DFT results

Formula, Space group, System, Method, Remark, Result, experiment
HfZr4C2N3, Cm, -0.8% biaxial strain in the (001) plane, DFT-PBE, -, volume 12.3 Å³ per atom, -
GaBP2, #160, -, DFT (LDA), -, energy of formation -0.14 eV per atom, -
WTe2, -, sheet, DFT-PBEsol, -, electron affinity 3.55 eV, -
NbTi3O8, #8, -, DFT (r2SCAN), -, density of states within about 0.4 eV of the Fermi level 0.339 states/eV per atom, -
Ga5PAs4, R3m, -, DFT (r2SCAN), -, mean electron mass 0.07 electron masses, -
HfSiO4, #115, at 5 GPa, DFT-PBEsol, -, volume 9.6 Å³ per atom, HfSiO4 (I41/amd) at ambient pressure: volume 10.73 Å³/atom (diffraction)
ordered Sc0.625In0.375N, #25, -, DFT-PBE, -, volume 12.1 Å³ per atom, -
HfWO4, #31, -1.2% biaxial strain in the (001) plane, DFT-PBE, -, calculated band gap 0.00 eV, -
AlB2-type MoB2, -, -, BLYP, -, density of states within about 0.2 eV of the Fermi level 0.549 states/eV per atom; mean Fermi velocity 5.863 10⁵ m/s, -
LiLa2FeO6, R-3, -1.2% biaxial strain in the (0001) plane, DFT-PBEsol, -, volume 10.8 Å³ per atom, -
TiMoCSi, #160, -, AM05, -, density of states within about 0.2 eV of the Fermi level 0.776 states/eV per atom; mean Fermi velocity 3.411 10⁵ m/s, -
CdIn4As4Te, #160, -, DFT-PBE, without LO-TO splitting, top optical phonon 208 cm⁻¹, -
SrZrZn6Ge3, #174, -, DFT-PBEsol, -, volume 17.6 Å³ per atom, -
stannite Cu2MnSnS4, #121, +1.5% uniaxial strain along [100], DFT (LDA), -, density of states within about 0.2 eV of the Fermi level 0.169 states/eV per atom; spin polarisation near the Fermi level 20.31 %; largest spin moment on one atom 3.911 μB, "Cu2MnSnS4 (I-42m): ordered moment 4.28 μB (for Mn, at 2 K, by neutron diffraction, on a single crystal)"
ordered Sn0.5Ge0.5, #44, -, DFT-PBEsol, -, lattice constant a 4.318 Å; lattice constant b 4.324 Å; lattice constant c 30.65 Å; density 5.552 g/cm³; mean distance to the nearest neighbour 2.611 Å, -
ordered Ta0.5Nb0.5VO5, #38, +1% biaxial strain in the (001) plane, TPSS, -, calculated smallest direct gap 1.796 eV, -
Ga2NAs, #115, -, PET-OMat-S (machine-learned potential), -, bulk modulus 89 GPa, -
trigonal GeSb4Te7, -, "-2.4% biaxial strain in the (0001) plane, other dimensions held", HSE06@PBE, "doubtful: the step to a band edge, which was taken from another method's bands, may not hold here", calculated band gap 0.27 eV, "GeSb4Te7 (amorphous): optical gap 0.5 eV (film, optical transmission)"
epsilon-FeSi, -, -, WC, -, bulk modulus 224 GPa, "bulk modulus 176 GPa (B20, single crystal, single-crystal X-ray diffraction)"
Ba2CaCl6, #139, -, DFT-PBE, -, mean electron mass 0.44 electron masses, -
RuCoSi4, #166, -, DFT (LDA), doubtful: it includes the strain energy of another functional's geometry, energy of formation -0.43 eV per atom, -
ordered Hg0.5Zn0.5S, #160, at 4 GPa, Stillinger-Weber (force field), -, lowest optical phonon at the zone centre (negative if imaginary) 85.67 cm⁻¹, -
CuZn5O6, #115, -, DFT-PBEsol, -, density of states within about 0.4 eV of the Fermi level 0.238 states/eV per atom; spin polarisation near the Fermi level -54.15 %; largest spin moment on one atom 0.547 μB, -
Pt3PdGeSi3, Pm, -, DFT (LDA), -, lattice constant a 5.580 Å; lattice constant b 3.589 Å; lattice constant c 5.972 Å; density 11.78 g/cm³; mean distance to the nearest neighbour 2.427 Å; β of the conventional cell 90.16 °, -